Calculated properties

## Ti2MnFe3 [#194], (21-30) slab
r²SCAN results
surface energy: 2.57 J/m²

## Hg2CdZnS4 [#121], (110) slab
r²SCAN results
surface energy: 0.37 J/m²

## Ba2CaTi3O9 [P4/mmm]
HSE06 results
calculated least direct gap: 3.50 eV
calculated band gap with spin-orbit coupling: 3.25 eV

## ZnZrNb2O8 [#15]
HSE06 results
calculated band gap: 4.86 eV

## barium zinc fluoride [#36]
r²SCAN results
flatness of the equilibrium shape: 1.432
mean surface energy of the equilibrium shape: 0.51 J/m²

## HfIr2 [#65]
r²SCAN results
density: 19.52 g/cm³
energy above competing phases: -6 meV/atom
cohesive energy: 7.79 eV/atom
states at Fermi level: 0.54 per eV per atom

## Rb2HgSiSe4 [I-42m]
HSE06 results
calculated least direct gap: 2.86 eV
calculated band gap with spin-orbit coupling: 2.72 eV

## AgSn2As3 [#9]
r²SCAN results
magnetic moment: 0.00 μB per atom

## Cs2K5Au3 [#36]
r2SCAN+rVV10 results
formation energy: -0.14 eV per atom

## gray antimony (Sb), non-spin-polarized
r2SCAN+rVV10 results
volume: 30.7 Å³ per atom
expt.: Sb (R-3m): volume 30.21 Å³/atom (299 K, diffraction)

## Ti3CuO [#63]
r2SCAN+rVV10 results
bulk modulus: 177 GPa

## Ba3Ho2O6 [I4/mmm]
r²SCAN results
remark: 4f moments left out
magnetic moment: 0.00 μB per atom

## Ruddlesden-Popper Ba2ZrO4
r²SCAN results
bulk modulus: 116 GPa

## otavite (cadmium carbonate)
r²SCAN results
magnetic moment: 0.00 μB per atom

## L10 PdZn, (110) slab
r²SCAN results
surface energy: 1.50 J/m²

## Ti7Nb8C16Bi [#2]
GGA-PBEsol results
calculated band gap: 0.00 eV